TlLi3 (Fm-3m) (at 3 GPa) was studied in r2SCAN+D3(BJ), where its calculated E_gap equals 0.0 eV.
Within PBEsol+DMFT, Fe3PdC (Pm-3m) is found to have a calculated E_gap of 0.0 eV.
Within PBEsol, CuPtMg2 (P4/mmm) is found to have a calculated E_gap of 0.0 eV.
Within WC, Lu3SeP2 (Immm) is found to have a calculated E_gap of 0.0 eV.
Within PBEsol, CuAlTe2 (R3m) is found to have a calculated E_gap of 0.0 eV. As measured, CuAlTe2 (I-42d) has a band gap of 2.18 eV (single crystal, 80 K, absorption edge from transmission and reflection).
Within LDA, HgCdTeSe (Cm) is found to have a calculated E_gap of 0.0 eV.
Within GLLB-SC, InAuZr (F-43m) (-2.25% biaxial strain in the (111) plane, other dimensions held) is found to have a calculated E_gap of 0.5 eV.
Si4GeSn3 (Cm) (-2% uniaxial strain along [100]) was studied in HSE06, where its calculated E_gap equals 0.3 eV.
Within HISS, BiCd2SbO6 (R-3) is found to have a calculated E_gap of 3.5 eV.
Within PBEsol, Cs2CdS2 (Ibam) (+0.8% biaxial strain in the (010) plane) is found to have a calculated E_gap of 2.3 eV.
Within HSE06, KAsF6 (R-3) (remark: doubtful: the cell may not be fully relaxed) is found to have a calculated E_gap of 8.1 eV.
MgZnCd5Te7 (Cm) was studied in r2SCAN0, where its calculated E_gap equals 2.8 eV.
LiCsGeF6 (P312) was studied in PBEsol, where its calculated E_gap equals 6.2 eV.
InHg2KSe4 (I222) (+1.5% shear strain between [100] and [010]) was studied in HSE06, where its calculated E_gap equals 2.2 eV.
Within HSE06, NaCuHgSnS4 (I-4) is found to have a calculated E_gap of 1.3 eV.
OsCuLa2Si6 (Amm2) was studied in HSE06, where its calculated E_gap equals 0.0 eV.